DFT results

crystal; space group; case; experimental value; functional; remark; calculated band gap Eg [eV]
Ti₃HfS₈; P4̄m2; at the lattice parameters of HfZr₃S₈; -; PBE0; -; 1.63
W₃HfS₄O₄; Cmmm; +1.5% (001) biaxial strain, out-of-plane dimension fixed; -; optB88-vdW; -; 0.00
PbTiO₃ (lead titanate); R3m; -; -; HSE06; -; 3.28
cubic strontium hafnate; Pm3̄m; under 5 GPa pressure; SrHfO3 (cubic perovskite, Pm-3m) at ambient pressure: band gap 6.1 eV; GGA-PBEsol; -; 3.77
B2NP; Cm; -1.2% uniaxial strain along [001]; -; GFN1-xTB (tight binding); -; 0.00
MoRu2Ni2Al4; P3m1; on the lattice of MoRu2Pt2Al4; -; rSCAN; -; 0.00
baddeleyite (zirconia); -; -; band gap 5.5 eV; PBE0; -; 6.00
NiPS₃ (nickel phosphorus trisulfide); C2/m; (001) biaxial strain, ε = -0.5%; NiPS3 (C2/m): optical gap 1.8 eV (roughly, the onset of absorption above weak d–d peaks, between 10 and 400 K, by spectroscopic ellipsometry, on a single crystal); r2SCAN+rVV10; -; 1.39
wurtzite BeO; P63mc; +2% uniaxial strain along [11-20]; unstrained BeO (P63mc): band gap 10.6 eV; HSE06@PBE; -; 9.34
In10SbP3As6; P1; +4.5% shear strain between [001] and [100]; -; PBE0; doubtful: the step to a band edge, which was taken from another method's bands, may not hold here; 1.19
ScGa2AlO6; R3; +3.6% shear strain between [11-20] and [1-100]; -; GGA-PBE; -; 3.76
BiI3-type vanadium(III) bromide; -; -; -; rev-vdW-DF2; -; 0.00
SrH₄O₃; Pmc2₁; +1.6% (100) biaxial strain, out-of-plane dimension fixed; -; HSE06@PBE; -; 6.18
SnHf₃O₈; Cmmm; -; -; GGA-PBE; -; 2.23
Cd₃Cs₂N₂Se; P6/mmm; -; -; r²SCAN; doubtful: so small a gap may close between the k-points; 0.07
MoCrCN; P3m1; (0001) biaxial strain, ε = -1%; -; HSE06; -; 0.00
Al₆Cu₂IrMn₃; P2/m; under 4.5 GPa pressure; -; GGA-PBE; -; 0.00
NbMoCN; Pm; -; -; r²SCAN; -; 0.00
As₂Se₃ (arsenic triselenide); C2/m; +4.5% (100) biaxial strain, out-of-plane dimension fixed; unstrained As2Se3 (amorphous): optical gap 1.76 eV (Tauc plot); HSE06@PBE; -; 0.76
orthorhombic barium iodide; Pnma; -; -; PBE0@PBE; -; 5.19
In₄TeS₃; -; sheet, biaxial strain ε∥ = +1%; -; HSEsol; -; 2.43
Ta₂Ni; Fm3̄m; uniaxially strained by +1.6% along [001], zero transverse strain; unstrained Ta2Ni (C16, I4/mcm): band gap 0 eV (a metal, no gap); GGA-PBEsol; -; 0.00
In₂Se (indium(I) selenide); Pn3̄m; -; -; GGA-PBEsol; -; 0.00
Zn₃SSe₂; P3m1; -; -; HSE06@PBE; -; 2.51
ZrHfYLiO₆; I4̄; -; -; GGA-PBE; -; 3.94
wurtzite InN; P63mc; +2% biaxial strain in the (0001) plane; unstrained InN (P63mc): band gap 0.7 eV (300 K, direct); PBE0; doubtful: the step to a band edge, which was taken from another method's bands, may not hold here; 1.25
rutile titanium dioxide; -; +1% (001) biaxial strain, out-of-plane dimension fixed; unstrained TiO2 (rutile, P42/mnm): band gap 3.0 eV (bulk); HSE06; -; 3.37
rock-salt lead telluride; -; -; band gap 0.29 eV (NaCl type, at L); GW (G₀W₀@PBE); -; 1.10
PdFe₃Li₃O₈; R3̄m; -; -; HSE06; -; 2.61
high quartz (silica); -; uniaxially strained by +3% along [0001]; unstrained SiO2 (amorphous, fused silica): band gap 9.0 eV (298 K); TPSS; -; 6.12
TaAlCr₂Se₆; R3; -; -; HSEsol; -; 0.00
AlGa₂As₃; Imm2; -; -; GLLB-SC; -; 1.71